DFT results

Crystal	Symmetry	Case	Method	Remark	Result	experimental value
rocksalt TiC	-	+1.6% biaxial strain parallel to (001), zero out-of-plane strain	GFN1-xTB (tight binding)	-	strain energy 9.629 meV/atom; mean biaxial stress (tension positive) 9.273 GPa	-
zincblende InP	-	external pressure of 2 GPa	WC	-	orientationally averaged effective hole mass (harmonic average) 0.130 m_e	InP (F-43m) at ambient pressure: hole mass 0.64 m_e (density-of-states)
half-Heusler TiIrSb	F-43m, No. 216	-	PET-OMAD-S (machine-learned potential)	-	atomic volume 19.1 Å3/atom	-
GaAlSb2	P-4m2, No. 115	-	DFT (PBEsol)	-	compression modulus 53 GPa	-
hexagonal La2O2S	-	+4.5% biaxial strain parallel to (0001), zero out-of-plane strain	DFT (PBE)	-	orientationally averaged effective hole mass (harmonic average) 1.941 m_e	-
rocksalt CaO	-	ε = +1.6% along [111], all other strain components zero	DFT-LDA	-	orientationally averaged effective hole mass (harmonic average) 0.826 m_e	-
Ga2Cu	P-3m1, No. 164	-	WC	-	atomic volume 14.9 Å3/atom	Ga2Cu (P4/mmm): volume 15.59 Å³/atom (diffraction)
cassiterite (SnO2)	-	-	DFT (PBEsol)	-	calculated band gap 0.84 eV	band gap 3.5 eV (n-type electrode)
rocksalt LuS	Fm-3m, No. 225	-	PBEsol+D3(BJ)	-	Debye temperature derived from elastic moduli 308.4 K	-
YLuV2O8	I-4m2, No. 119	-	HSE06 hybrid DFT	doubtful: it includes the strain energy of another functional's geometry	mixing energy relative to LuVO4 and YVO4 in the I41/amd structure 0.713 meV/atom	-
NaInSe2	R-3m, No. 166	-	DFT (PBEsol)	without LO-TO splitting	highest optical phonon frequency at Γ 201 cm^-1	-
BN	Fmm2, No. 42	external pressure of 2 GPa	rev-vdW-DF2	-	conduction-band effective mass 0.46 m_e	-
antifluorite K2Se	Fm-3m	-	DFT (PBE)	-	atomic volume 38.8 Å3/atom	volume 37.69 Å³/atom (diffraction)
In2AlN3	P3m1, No. 156	constrained to the Ga2AlN3 lattice	DFT (PBEsol)	-	conduction-band effective mass 0.14 m_e	-
rutile-type IrO2	-	under biaxial strain of -1.2% in the (001) plane	SevenNet-0 (machine-learned potential)	-	strain energy 2.213 meV/atom; mean biaxial stress (tension positive) -2.703 GPa	-
PbTiO3	P4mm, No. 99	under biaxial strain of +1.5% in the (001) plane	GW (G₀W₀@PBEsol)	-	calculated band gap 3.40 eV	-
YLuNi2Sb2	P-4m2, No. 115	-	PET-OMAD-S (machine-learned potential)	-	transverse elastic wave velocity in the polycrystal 2.543 km/s; Debye temperature derived from elastic moduli 309.2 K	-
CsCl-type CsBr	Pm-3m	at 8 GPa	PBEsol+D3	-	conduction-band effective mass 0.95 m_e	-
zincblende GaAs	-	+1.5% shear deformation between [110] and [001]	PBE+D3	-	calculated band gap 0.21 eV	unstrained GaAs (zincblende, F-43m): band gap 1.43 eV
Ba7Sr	Fm-3m, No. 225	-	r2SCAN meta-GGA	-	electronic density of states near the Fermi level (within about 0.4 eV) 1.624 states/eV per atom; ΔE_mix vs. Fm-3m Sr and Fm-3m Ba 2.549 meV/atom	-
Ca3SbCl3	Pm-3m	-	SCAN	-	orientationally averaged effective hole mass (harmonic average) 0.394 m_e	-
hcp Ti	-	-	revPBE	-	electronic density of states near the Fermi level (within about 0.2 eV) 1.033 states/eV per atom; avg. Fermi velocity v_F 2.824 10⁵ m/s	-
Na2HgS2	I4/mmm, No. 139	-	PBEsol+D3	doubtful	orientationally averaged effective hole mass (harmonic average) 1.094 m_e	-
hcp Hf	P63/mmc, No. 194	external pressure of 1.5 GPa	DFT (PBEsol)	-	compression modulus 120 GPa	Hf (P63/mmc) at ambient pressure: bulk modulus 109 GPa (300 K)
CaCN2	R-3m, No. 166	-	DFT (PBEsol)	-	cell length a 3.653 Å; unit cell dimension c 14.78 Å; ρ 2.336 g/cm³; mean NN distance 1.536 Å; shortest C nearest-neighbour distance 1.235 Å; longest C–X distance (X = first-shell neighbor) 1.235 Å	a = 3.701, c = 14.714 Å (diffraction), density 2.29 g/cm³ (given as specific gravity)
RuIrAgTi	P3m1, No. 156	-	PET-MAD-S 1.6 (machine-learned potential)	-	minimum optical phonon frequency ω_min at the Γ point (imaginary modes negative) 29.81 cm^-1	-
TaN	I41md, No. 109	-	DFT (PBEsol)	-	compression modulus 363 GPa	TaN (P-6m2): bulk modulus 351 GPa (powder, in situ high-pressure X-ray diffraction)
BaLi5	P6/mmm, No. 191	-	DFT (PBEsol)	-	compression modulus 12 GPa	-
wurtzite ZnO	P63mc, No. 186	under biaxial strain of -1% in the (0001) plane	DFT (PBE)	-	atomic volume 12.3 Å3/atom	unstrained ZnO (P63mc): volume 11.80 Å³/atom (diffraction)
LaRh3B2	P6/mmm, No. 191	-	DFT (PBEsol)	-	cell length a 5.443 Å; unit cell dimension c 3.124 Å; ρ 9.722 g/cm³; mean NN distance 2.367 Å	a = 5.483, c = 3.142 Å (hexagonal kagome-layered structure, earlier experiment)
fluorite CdF2	Fm-3m, No. 225	-1% uniaxial deformation along [001]	DFT (PBE)	-	strain energy 0.782 meV/atom; uniaxial stress (tension positive) -1.349 GPa	-
CdPb2S2Se	I4/mmm, No. 139	-	PET-OMAD-S (machine-learned potential)	-	formation enthalpy -0.51 eV per atom	-